r²SCAN run on D03 TaW3 finished: calculated band gap = 0.00 eV
rVV10 run on Ca2SnGeF8 (P4mm), at 2 GPa finished: calculated band gap = 3.60 eV
GGA-PBE run on fcc Rh finished: density ρ = 12.17 g/cm3, average nearest-neighbor distance = 2.708 Å, a = 3.830 Å, average distance from the Rh site to its 12 nearest neighbors = 2.708 Å; vs measured: density = 12.41 g/cm³ (ccp, 293 K), a = 3.803 Å (fcc, 293 K)
PBE+D3(BJ) run on Nb3MoS8 (P-6m2) finished: density ρ = 4.754 g/cm3, average nearest-neighbor distance = 2.449 Å, a = 3.263 Å, c = 23.91 Å, average distance from the Nb site to its 6 nearest neighbors = 2.457 Å
PW91 run on MnHgSSe (R3m) (remark: not the ground state) finished: magnetization M = 1.25 μ_B/atom
HSE06@PBE run on PbHgSe2 (P3m1) finished: calculated direct gap Eg,dir = 1.289 eV
GGA-PBE run on zinc-blende ZnS (F-43m) finished: cell volume per atom = 20.2 Å^3/atom; vs measured: volume = 19.09 Å³/atom (diffraction)
MACE-MPA-0 (machine-learned potential) run on PbHgSeTe (R3m) finished: elastic stiffness c11 = -15.22 GPa, elastic stiffness c12 = 40.44 GPa, elastic stiffness c13 = 0.66 GPa, elastic stiffness c33 = 25.95 GPa, elastic stiffness c44 = -43.59 GPa
PBE+D3(BJ) run on HfNbSn2S8 (Cm), biaxially strained by +0.5% in the (100) plane finished: d_max from Hf to its first coordination shell = 2.588 Å, lattice strain perpendicular to the (100) planes = -0.336 %
GGA-PBEsol run on Cd6S3Se2Te (Cm), +1.6% [010] uniaxial strain finished: a = 21.98 Å, b = 4.334 Å, c = 6.923 Å, density ρ = 5.319 g/cm3, average nearest-neighbor distance = 2.578 Å, min. Te–1NN distance = 2.759 Å
PET-OMat-S (machine-learned potential) run on PbGeSi4N8 (I-4) finished: ΔHf = -0.48 eV/atom
PET-OMat-S (machine-learned potential) run on Hf3Zr4N7 (C2/m) finished: cell volume per atom = 11.9 Å^3/atom
MACE-MPA-0 (machine-learned potential) run on W5Mo2 (C2/m), -1.6% biaxial strain in the (010) plane finished: cell volume per atom = 15.7 Å^3/atom
GGA-PBE run on LuNiGe (Pnma) finished: a = 6.743 Å, b = 4.176 Å, c = 7.198 Å
r2SCAN+rVV10 run on La2Si2O7 (Fd-3m), -0.8% [001] uniaxial strain finished: cell volume per atom = 11.2 Å^3/atom; vs measured: unstrained La2Si2O7 (P-1): volume = 13.17 Å³/atom (diffraction)
MACE-MPA-0 (machine-learned potential) run on Cu3Mn (Pmmm) (remark: not the ground state; without LO-TO splitting) finished: maximum zone-center phonon frequency (no LO-TO splitting) = 232 cm⁻¹